First-principles data

Crystal & Symmetry & System & Theory & Remark & Result & lab value \\
\hline
PbY$_{2}$Te$_{4}$ & P2/m, monoclinic & - & HSE06 & - & volume 35.9 Å³/atom & - \\
TaNb$_{3}$V$_{4}$O$_{20}$ & Pm, monoclinic & - & r2SCAN & - & formation energy -2.75 eV/atom & - \\
SrAlGeH & P3m1 & - & HSE06 & - & calculated band gap 1.22 eV & - \\
Ti$_{2}$CuIn & I4/mmm, tetragonal & - & Meep, on r2SCAN & - & wire-grid extinction ratio at 248 nm 30.9 dB; wire-grid transmittance at 248 nm 46 % & - \\
Y$_{5}$CdTe$_{4}$ & I4/m, tetragonal & - & r2SCAN+rVV10 & - & volume 29.1 Å³/atom & - \\
Nd$_{5}$Co$_{2}$O$_{12}$ & C2/m, monoclinic & - & r2SCAN & 4f moments left out; the magnetic order is undecided & largest atomic moment 1.05 μB; magnetisation 0.13 T; size of the spin polarisation at Fermi level 100 %; lead of parallel spins over the best other order 0.0 meV per magnetic atom & - \\
BaCaMgAs2 & Cmc21 & - & r2SCAN+rVV10 & - & lattice thermal conductivity along a at 300 K by the Boltzmann equation in r2SCAN 2.92 W/(m K); lattice thermal conductivity along b at 300 K by the Boltzmann equation in r2SCAN 1.86 W/(m K); lattice thermal conductivity along c at 300 K by the Boltzmann equation in r2SCAN 2.07 W/(m K); free path beyond which half of the heat is carried at 300 K by the Boltzmann equation in r2SCAN 28.2 nm; mean lattice thermal conductivity with one isotope of each element at 300 K by the Boltzmann equation in r2SCAN 2.31 W/(m K); share of the heat-carrying phonons' scattering that is by four-phonon collisions at 300 K by the Boltzmann equation in r2SCAN 6.9 % & - \\
calcium-ferrite-type CaGa2O4 & Pnma & - & DD-r2SCANH with spin-orbit coupling & - & excess of the least direct gap over the band gap by DD-r2SCANH 0.09 eV & - \\
TlPd$_{2}$Te$_{3}$ & P$\bar{3}$m1, trigonal & - & r2SCAN & - & volume 27.4 Å³/atom & - \\
Cu$_{2}$CdGeTe$_{2}$S$_{2}$(100) surface & C2, monoclinic & - & r2SCAN & may be polar & surface energy 0.77 J/m2 & - \\
Ho$_{6}$OsO$_{12}$ & R$\bar{3}$, rhombohedral & - & r2SCAN & - & density 9.05 g/cm³; energy above competing phases -22 meV/atom & - \\
MgAl$_{2}$Te$_{4}$ & I$\bar{4}$, tetragonal & - & r2SCAN+rVV10 & - & volume 32.2 Å³/atom & - \\
Ba2MoO4 & Immm & - & r2SCAN+U & - & density 6.52 g/cm³; energy above competing phases 14 meV/atom; states at Fermi level 0.11 per eV per atom & - \\
Ba$_{2}$W$_{2}$N$_{5}$ & C2/m, monoclinic & - & Boltzmann equation in r2SCAN & - & share of the lattice thermal conductivity that is tunnelling between modes at 300 K by the Boltzmann equation in r2SCAN 8.14 %; mean width of the phonons, as a share of their frequency, at 300 K by the Boltzmann equation in r2SCAN 3.13 % & - \\
Ti$_{5}$Be$_{3}$ & P4/mmm, tetragonal & - & r2SCAN & - & volume 13.9 Å³/atom & - \\
beta-SrCN$_{2}$ & - & - & DD-r2SCANH with spin-orbit coupling & - & calculated band gap 5.78 eV & - \\
LaMn$_{2}$Ni$_{3}$(21$\bar{3}$2) surface & P6/mmm, hexagonal & - & r2SCAN & - & surface energy 1.64 J/m2 & - \\
MAX-phase Ti$_{2}$AlN & - & - & r2SCAN & - & density 4.35 g/cm³; energy above competing phases -41 meV/atom; cohesive energy 5.73 eV/atom; states at Fermi level 0.46 per eV per atom & density = 4.3 g/cm³ (H phase, from X-ray lattice parameters) \\
Mn$_{2}$FeSn$_{3}$ & Cmmm, orthorhombic & - & r2SCAN+DMFT at 600 K with a fixed double counting, paramagnetic, with an assumed rate for phonons & - & resistivity at 600 K by DMFT 225 μΩ cm; Seebeck coefficient at 600 K by DMFT -11.4 μV/K & - \\
MoTe$_{2}$ & P6$_{3}$/mmc, hexagonal & - & HSE06+D3 & - & calculated least direct gap 1.34 eV; calculated band gap with spin-orbit coupling 0.86 eV; density 8.48 g/cm³; energy above competing phases -120 meV/atom & smallest direct gap = 1.06 eV (roughly, as the A exciton's energy, at an unstated temperature, by spectroscopic ellipsometry, on exfoliated multilayer flakes), band gap = 1.0 eV (2H), density = 7.8 g/cm³ (2H (α)) \\
MgNi$_{2}$Sb & Fm$\bar{3}$m, cubic & - & r2SCAN+rVV10 & - & shear modulus 49 GPa; Young's modulus 131 GPa & - \\
4H-SiC & - & - & r2SCAN & - & shear modulus 204 GPa; Young's modulus 472 GPa & Young's modulus = 434 GPa (4-layer polytype, ceramic, mixed 4H/6H, powder with 0.98 wt% O, 3.12 g/cm3); SiC (α, P63mc): shear modulus = 200 GPa \\
SrPtZn$_{4}$ & P$\bar{6}$m2, hexagonal & - & r2SCAN & - & formation energy -0.44 eV/atom & - \\
BaPbO$_{3}$ & Imma, orthorhombic & gap: own, wavelength: 589, thickness: 500 & r2SCAN with independent particles and r2SCAN0's gap & - & spread of the onset of absorption between polarisations 0.05 eV; absorption coefficient at 589 nm 10.97 per μm; limiting solar efficiency of a film 500 nm thick 16.6 %; electronic permittivity by independent particles 5.49 & - \\
Fe5Si & P-3m1 & - & r2SCAN, for the best-conducting or the mean polarisation & above a zero of ε1 at 2.45 eV that is too damped to count & energy of the lowest plasmon for the best-conducting or the mean polarisation 18.38 eV & - \\
β-GaO(OH) & Pmn21 & - & G₀W₀@r2SCAN & - & calculated excess of the least direct gap over the band gap by G0W0, before the exciton 0.00 eV & - \\
GeSb$_{2}$O$_{5}$ & Cmc2$_{1}$, orthorhombic & - & HSE06 & - & volume 14.8 Å³/atom & - \\
Nb$_{8}$Mo & Fmmm, orthorhombic & - & r2SCAN+rVV10, for the best-conducting or the mean polarisation & above a zero of ε1 at 2.40 eV that is too damped to count & energy of the lowest plasmon for the best-conducting or the mean polarisation 10.82 eV & - \\
Zr3AuS & Cmcm & - & r2SCAN+rVV10 & - & volume 20.0 Å³/atom & - \\
NiTeO$_{4}$ & P2$_{1}$/c, monoclinic & temperature: 300, mass of: Te, mass: 183.8 & Boltzmann equation in r2SCAN, with Te's mass set to 183.8 & without scattering by spins & mean lattice thermal conductivity at 300 K by the Boltzmann equation in r2SCAN, with one element's mass changed 19.33 W/(m K); lattice thermal conductivity in its best direction at 300 K by the Boltzmann equation in r2SCAN, with one element's mass changed 26.36 W/(m K); lattice thermal conductivity in its worst direction at 300 K by the Boltzmann equation in r2SCAN, with one element's mass changed 14.72 W/(m K); ratio of the best direction's lattice thermal conductivity to the worst's at 300 K by the Boltzmann equation in r2SCAN, with one element's mass changed 1.79; mean lattice thermal conductivity with one isotope of each element at 300 K by the Boltzmann equation in r2SCAN, with one element's mass changed 20.01 W/(m K); lattice thermal conductivity along a at 300 K by the Boltzmann equation in r2SCAN, with one element's mass changed 14.75 W/(m K) & - \\
Ti$_{8}$ON$_{3}$ & P2/m, monoclinic & - & r2SCAN & - & volume 12.2 Å³/atom & - \\
Mn$_{5}$Co$_{3}$ & Cmmm, orthorhombic & - & r2SCAN & - & magnetic moment 1.75 μB/atom & - \\